Simulation summary

According to the Hubbard-I limit (on PBEsol, with multiplets scaled to measurement), C₂KO₆Yb (R3̄) has a Δ_CT (occupied bands → 4f states) of 3.5 eV and a lanthanide valence in the Hubbard-I approximation of 3.

At the the Hubbard-I limit (on PBEsol, with multiplets scaled to measurement) level, BiBr₂EuO₂ (P4mm) shows a Δ_CT (occupied bands → 4f states) of 2.5 eV and a lanthanide valence in the Hubbard-I approximation of 3.